Computed values

## zincblende MgO, in the ZnO lattice
GGA-PBEsol results
shear modulus (VRH average): 45.68 GPa
Young's modulus (Voigt–Reuss–Hill average): 122.3 GPa
elastic constant C11: 151.6 GPa
elastic constant C12: 113.8 GPa
elastic constant C44: 81.27 GPa
experiment: unstrained MgO (Fm-3m): Young's modulus 310 GPa (ceramic, typical value); unstrained MgO (rock salt, Fm-3m): shear modulus 130 GPa (293 K)

## Pb9Si in R3m
PET-OMAD-S (machine-learned potential) results
shear modulus (VRH average): 9.61 GPa
Young's modulus (Voigt–Reuss–Hill average): 26.14 GPa
elastic constant C11: 44.74 GPa
elastic constant C12: 24.73 GPa
elastic constant C13: 22.18 GPa
elastic constant C33: 51.66 GPa

## Cd3ZnSe4 in P-43m
Stillinger-Weber (force field) results
shear modulus (VRH average): 31.63 GPa
Young's modulus (Voigt–Reuss–Hill average): 80.19 GPa
elastic constant C11: 91.60 GPa
elastic constant C12: 40.42 GPa
elastic constant C44: 36.45 GPa
Poisson's ratio (Hill): 0.268

## Hf2VO6 in P-3m1
PET-OMat-S (machine-learned potential) results
shear modulus (VRH average): 114.5 GPa
Young's modulus (Voigt–Reuss–Hill average): 297.4 GPa
elastic constant C11: 395.5 GPa
elastic constant C12: 149.8 GPa
elastic constant C13: 198.0 GPa
elastic constant C33: 327.4 GPa

## B2Al5P2As5 in R3m
GFN1-xTB (tight binding) results
shear modulus (VRH average): 23.69 GPa
Young's modulus (Voigt–Reuss–Hill average): 65.04 GPa
elastic constant C11: 129.8 GPa
elastic constant C12: 66.05 GPa
elastic constant C13: 51.48 GPa
elastic constant C33: 172.5 GPa

## TiFePdSi2 in I-4m2
PET-OMat-S (machine-learned potential) results
shear modulus (VRH average): 57.59 GPa
Young's modulus (Voigt–Reuss–Hill average): 154.6 GPa
elastic constant C11: 204.8 GPa
elastic constant C12: 145.7 GPa
elastic constant C13: 119.9 GPa
elastic constant C33: 293.2 GPa

## Al3NP2 in I-4m2
r²SCAN results
shear modulus (VRH average): 63.66 GPa
Young's modulus (Voigt–Reuss–Hill average): 161.2 GPa
elastic constant C11: 218.8 GPa
elastic constant C12: 52.70 GPa
elastic constant C13: 87.39 GPa

## wurtzite AlAs in P63mc
PW91 results
shear modulus (VRH average): 39.04 GPa
Young's modulus (Voigt–Reuss–Hill average): 98.22 GPa
elastic constant C11: 125.1 GPa
elastic constant C12: 45.17 GPa
elastic constant C13: 31.41 GPa
experiment: AlAs (F-43m): shear modulus 44 GPa, Young's modulus 116 GPa

## CaZnO2 in R3m, R3m ordering, 38% unlike pairs
rigid-ion Morse (force field) results
shear modulus (VRH average): 64.22 GPa
Young's modulus (Voigt–Reuss–Hill average): 167.3 GPa
highest phonon frequency at q = 0 for the cell used in the calculation: 682.7 cm^-1
total energy minus that of the R-3m configuration in which 25% of pairs are unlike: 1.771 meV/atom
Poisson's ratio (Hill): 0.303
polycrystalline longitudinal sound velocity: 6.693 km s⁻¹

## Sc2InN3 in I4/mmm
GGA-PBEsol results
shear modulus (VRH average): 131.9 GPa
Young's modulus (Voigt–Reuss–Hill average): 324.2 GPa
elastic constant C11: 398.7 GPa
elastic constant C12: 85.62 GPa
elastic constant C13: 122.6 GPa

## GaSc3N4 in P-43m, in the GaY3N4 lattice
GGA-PBE results
shear modulus (VRH average): 43.14 GPa
Young's modulus (Voigt–Reuss–Hill average): 104.4 GPa
elastic constant C11: 106.8 GPa
elastic constant C12: 36.73 GPa
elastic constant C44: 49.60 GPa

## CdMnTe2 in R3m
SevenNet-l3i5 (machine-learned potential) results
remark: not the ground state
shear modulus (VRH average): 11.16 GPa
Young's modulus (Voigt–Reuss–Hill average): 30.49 GPa
elastic constant C11: 54.03 GPa
elastic constant C12: 30.66 GPa
elastic constant C13: 27.92 GPa
elastic constant C33: 60.77 GPa

## Mn2RuPtSb2 in Pmn21
MACE-MPA-0 (machine-learned potential) results
shear modulus (VRH average): 18.35 GPa
Young's modulus (Voigt–Reuss–Hill average): 50.65 GPa

## YInGa2O6 in P-3m1
SevenNet-0+D3(BJ) (machine-learned potential) results
shear modulus (VRH average): 63.11 GPa
Young's modulus (Voigt–Reuss–Hill average): 167.9 GPa
elastic constant C11: 232.7 GPa
elastic constant C12: 129.3 GPa
elastic constant C13: 130.8 GPa
elastic constant C33: 238.0 GPa

## KBaPbNbO6 in F-43m
MACE-MPA-0 (machine-learned potential) results
shear modulus (VRH average): 72.97 GPa
Young's modulus (Voigt–Reuss–Hill average): 183.5 GPa
elastic constant C11: 240.4 GPa
elastic constant C12: 69.19 GPa
elastic constant C44: 65.57 GPa
Poisson's ratio (Hill): 0.258

## SiSSe in P3m1
optB88-vdW results
shear modulus (VRH average): 27.62 GPa
Young's modulus (Voigt–Reuss–Hill average): 68.38 GPa
elastic constant C11: 167.0 GPa
elastic constant C12: 41.53 GPa
elastic constant C13: 10.81 GPa

## InAl5N5P in P3m1
MACE-MPA-0 (machine-learned potential) results
shear modulus (VRH average): 61.02 GPa
Young's modulus (Voigt–Reuss–Hill average): 161.1 GPa
elastic constant C11: 240.6 GPa
elastic constant C12: 96.48 GPa
elastic constant C13: 101.4 GPa
elastic constant C33: 262.2 GPa

## Ge3S2Te in P-3m1
GGA-PBE results
shear modulus (VRH average): 43.81 GPa
Young's modulus (Voigt–Reuss–Hill average): 104.8 GPa
elastic constant C11: 112.4 GPa
elastic constant C12: 26.37 GPa
elastic constant C13: 36.05 GPa

## Co10Pt5Ni in Pm
PET-OMat-S (machine-learned potential) results
shear modulus (VRH average): 80.27 GPa
Young's modulus (Voigt–Reuss–Hill average): 207.1 GPa

## CrFeRh2 in I4/mmm
SevenNet-0 (machine-learned potential) results
shear modulus (VRH average): 40.79 GPa
Young's modulus (Voigt–Reuss–Hill average): 114.0 GPa
highest phonon frequency at q = 0 for the cell used in the calculation: 242.6 cm^-1
energy per atom referenced to the Pmmm atomic arrangement: 10.89 meV/atom
Poisson's ratio (Hill): 0.397

## MoWTi2O8 in Cm
PET-MAD-S 1.6 (machine-learned potential) results
shear modulus (VRH average): 66.60 GPa
Young's modulus (Voigt–Reuss–Hill average): 176.7 GPa
Poisson's ratio (Hill): 0.327
polycrystalline longitudinal sound velocity: 6.732 km s⁻¹
polycrystalline shear wave velocity: 3.416 km s⁻¹
Debye temperature from elastic wave velocities: 495.1 K

## In2AlP2As in P3m1
GFN1-xTB (tight binding) results
shear modulus (VRH average): 21.57 GPa
Young's modulus (Voigt–Reuss–Hill average): 58.18 GPa
elastic constant C11: 101.1 GPa
elastic constant C12: 53.34 GPa
elastic constant C13: 44.14 GPa
elastic constant C33: 93.64 GPa

## Zn3TeO6 in R3
SevenNet-l3i5 (machine-learned potential) results
shear modulus (VRH average): 35.41 GPa
Young's modulus (Voigt–Reuss–Hill average): 97.98 GPa
elastic constant C11: 237.2 GPa
elastic constant C12: 137.3 GPa
elastic constant C13: 83.54 GPa
elastic constant C33: 199.5 GPa

## NiAs-type MoN in P63/mmc
MACE-MPA-0 (machine-learned potential) results
shear modulus (VRH average): 60.21 GPa
Young's modulus (Voigt–Reuss–Hill average): 171.1 GPa
elastic constant C11: 470.8 GPa
elastic constant C12: 355.4 GPa
elastic constant C13: 282.4 GPa
elastic constant C33: 458.6 GPa
experiment: MoN (P63mc): shear modulus 190 GPa (ultrasonic sound velocities)